DFT results

At the r²SCAN level, AgF₆Pd₂Rb (space group Pmn2₁) shows a calculated minimum direct energy gap of 2.08 eV. At the HSE06 level, BrCs₂I₆Tl₃ (space group P4mm) shows a calculated minimum direct energy gap of 1.14 eV. At the PBE0 level, BiF₆K (space group P312) shows a calculated minimum direct energy gap of 6.65 eV, a density ρ of 3.55 g cm⁻³ and a ΔE vs. competing phases of 7 meV/atom. According to r²SCAN, TaON (space group P213) has a calculated minimum direct energy gap of 1.92 eV. Experimentally, TaON (C2/m) has a smallest direct gap of 2.59 eV (powder, optical).